BiSb3S6, sheet by PBE+D3(BJ) (remark: doubtful) → IP 5.64 eV
cadmium arsenide CdAs, (010) slab, about 8 Å thick, with Bi for the outermost As by r²SCAN → IP 4.22 eV
tetragonal HfO2, (100)-oriented surface, 21.6 Å film by PW91 → IP 6.00 eV
stishovite (SiO2), (001)-oriented surface, 6.7 Å film by GGA-PBE → IP 6.90 eV [lab value: SiO2 (amorphous): ionisation energy = 9.4 eV]
HfSSe, neutral selenium-on-sulfur antisite (site 1 of 3) in a sheet, 27-atom cell by GGA-PBEsol → IP 5.60 eV
lithium silver antimonide Li2AgSb [Cmcm, #63], (100)-oriented surface, 4.0 Å film by PBE+D3(BJ) → IP 2.81 eV
RbYCdAs2 [Cmc21], (010) surface, 7.5 Å film by PBE+rVV10L → IP 3.44 eV
tungsten molybdenum oxide WMoO6 [Amm2, #38], free-standing 2D crystal, 1 layer by HSE (remark: doubtful) → IP 9.09 eV
double perovskite ReBa2LiO6, (110)-oriented surface, 11.4 Å film by HSE06@PBE → IP 6.71 eV
SnPtS4, sheet by rev-vdW-DF2 → IP 6.36 eV
MgSiN2, (110) slab, about 10 Å thick (on the ordered crystal's own axes), with Ge for the outermost Mg by HSE06@PBE → IP 6.04 eV
BiSbSTe2, free-standing 2D crystal by GGA-PBE → IP 5.22 eV
rock-salt PbSe [Fm-3m], (110) surface, 11.0 Å film by HSE → IP 4.73 eV
beta-SnTe, (001)-oriented surface, 12.5 Å film by GGA-PBEsol → IP 3.96 eV
BiSb3SeTe5 [Cm], (010) surface, 4.3 Å film by GGA-PBE → IP 5.00 eV
MoW2S3Se3 [Cm, #8], free-standing 2D crystal, 2 layers by optB88-vdW (remark: doubtful) → IP 5.55 eV
Cu2SnS3 [Cc], (010) surface, 5.8 Å film by GGA-PBE → IP 4.92 eV [lab value: Cu2SnS3 (Cc): ionisation energy = 5.18 eV (powder, photoemission yield spectroscopy)]
SC16 GaAs, (110)-oriented surface, 4.9 Å film by DFT-LDA (remark: doubtful: the cells may differ in a second way, such as a distortion that only some of them made, so their differences needn't come from the stated change) → IP 5.21 eV [lab value: GaAs (F-43m): ionisation energy = 5.56 eV ((110) face)]
WMoSO3, sheet by revPBE (remark: doubtful) → IP 5.04 eV
AlIn2P2As [P3m1, #156], (11-20)-oriented surface, 8.3 Å film by HSE06@PBE → IP 5.70 eV
beta-Zn2BaP2, (101)-oriented surface, 3.8 Å film by optB88-vdW → IP 4.31 eV [lab value: Zn2BaP2 (I4/mmm): ionisation energy = 4.9 eV (powder, photoelectron yield spectroscopy)]
cadmium zinc selenide CdZn2Se3 [P3m1, #156], (11-20)-oriented surface, 8.3 Å film by HSE06@PBE → IP 6.38 eV
Al2NP [P3m1, #156], (11-20)-oriented surface, 5.2 Å film by vdW-DF-C09 → IP 5.27 eV
SnSiGe2 [P3m1, #156], (11-20)-oriented surface, 6.2 Å film, hydrogen-capped by r²SCAN → IP 5.17 eV
gallium aluminum arsenide Ga2AlAs3 [Imm2, #44], (010)-oriented surface, 12.1 Å film by DFT-LDA → IP 5.19 eV
tantalum niobium phosphide TaNbP2 [Pc, #7], (010)-oriented surface, 14.1 Å film by r²SCAN → IP 4.07 eV
trigonal Te [P3121], (0001) surface, 6.0 Å film by GGA-PBEsol → IP 5.41 eV [lab value: Te (P3121): ionisation energy = 4.9 eV (sum of gap and electron affinity)]
BiSbSeTe2 [Pm], sheet, 2 layers by HSE06@PBE (remark: doubtful) → IP 4.87 eV
GaCu2BS4 [I-4, #82], (100)-oriented surface, 5.1 Å film by GGA-PBEsol → IP 5.61 eV
titanium oxide TiO2, (110) slab, about 10 Å thick by HSE03 → IP 8.36 eV
ilmenite CdSnO3 [R-3], (0001) surface, 10.0 Å film by vdW-DF2 → IP 6.64 eV
zinc-blende AlN, (110)-oriented surface, 7.7 Å film by GGA-PBEsol → IP 5.53 eV [lab value: AlN (P63mc): ionisation energy = 9.5 eV (air-exposed epitaxial film, unchanged after sputter and anneal, synchrotron ARUPS)]